First-principles data

Q: What does PW91 give for TaPO5 [P4/nmm] (remark: doubtful: differences from other cells or methods may come from unequal k-meshes, smearings or other settings)?
A: The conduction-band effective mass is 1.17 m₀.

Task: estimate the DFT (PBE) result for Al6P3SbAs2 [Pm].
Answer: volume 23.1 Å³/atom

Task: estimate the RPBE+D3 result for the (100) surface of Au9HgSn2 [C2] (13.2 Å film).
Answer: work function φ 4.41 eV

Task: estimate the HSE06@PBE result for a sheet of 3R-WS2 [R3m] (2 layers).
Answer: theoretical band-gap energy 1.90 eV
In experiments on WS2 (R3m), the optical gap is 1.95 eV (film, 1 layer, 295 K, micro-photoluminescence peak).